DFT results

Calculations on BaBe2CdB2O6F2 in P-3 with PET-OMat-S (machine-learned potential) yield a shear modulus (Hill average) of 50.29 GPa, a Young's modulus (Hill average) of 125.4 GPa, an elastic constant C11 of 246.5 GPa, an elastic constant C12 of 77.86 GPa, an elastic constant C13 of 41.51 GPa and an elastic constant C33 of 72.97 GPa.

With vdW-DF2, we obtain for MgHf4TiNi6 in Imm2 (+1% biaxial strain in the (001) plane) a density of states within about 0.4 eV of the Fermi level of 0.821 states/eV per atom.

Calculations on BaHgBi in P63/mmc with DFT (PBEsol) yield an elastic constant C33 of 30.55 GPa, an elastic constant C44 of 19.30 GPa, a Poisson's ratio (Hill average) of 0.351, a longitudinal speed of sound in a polycrystal of 2.249 km/s, a transverse speed of sound in a polycrystal of 1.077 km/s and an elastic Debye temperature of 111.7 K.

Calculations on WNi3 in P63/mmc (+3.6% (11-20) biaxial strain, out-of-plane dimension fixed) with DFT (r2SCAN) yield a reflectance at 589 nm of 67.60 %, a refractive index at 589 nm of 4.421, an extinction coefficient at 589 nm of 5.019, a refractive index at 193 nm of 1.016 and an extinction coefficient at 193 nm of 2.094.

With DFT (PBEsol), we obtain for Co2Ni3 in C2/m an energy of formation of 0.00 eV/atom.

Calculations on Li2TlICl2 in I-42m with DD-PBE0 yield a calculated band gap of 4.84 eV.

Calculations on Rh3Zn2Bi in P-3m1 with PET-OMAD-S (machine-learned potential) yield a bulk modulus of 163 GPa.

With SevenNet-0+D3(BJ) (machine-learned potential), we obtain for AlGaPbBr6 in R3 a volume of 32.7 Å³/atom.

With hybrid DFT (HSE06), we obtain for Nb6Pt7 in R-3m a calculated band gap of 0.00 eV.

Calculations on Ca2Cu2Cr2TeS5 in Pm with HSEsol (remark: doubtful) yield a mean electron mass of 0.68 m_e.

With rev-vdW-DF2, we obtain for Ti2NbS3Te3 in P3m1 an energy of formation of -0.97 eV/atom.

In the lab, unstrained HfSe2 (P-3m1) shows a band gap of 1.1 eV. Calculations on 1T-HfSe2 in P-3m1 (uniaxial [1-100] strain of +4.5%, laterally clamped) with HSE06+D3 yield a calculated band gap of 1.26 eV.

Calculations on Sn5S6 in R-3m with vdW-DF-cx yield a calculated band gap of 0.00 eV.

With MACE-MPA-0 (machine-learned potential), we obtain for CoRhCl6 in R-3 (at 3 gigapascals) a volume of 18.3 Å³/atom.

With DFT (LDA), we obtain for NiAs-type VS (at 2.5 gigapascals) a density of states within about 0.2 eV of the Fermi level of 0.754 states/eV per atom and a mean Fermi velocity of 3.610 10⁵ m/s.

Calculations on Rh6CuNiAl4 in I4/mmm ((001)-plane biaxial strain: -1.2%) with DFT (PBEsol) yield a density of states within about 0.4 eV of the Fermi level of 0.697 states/eV per atom, a spin polarisation near the Fermi level of -23.49 %, a largest spin moment on one atom of 0.795 μB, an energy relative to the unstrained cell of 3.458 meV/atom and a mean in-plane stress, positive in tension of -3.430 GPa.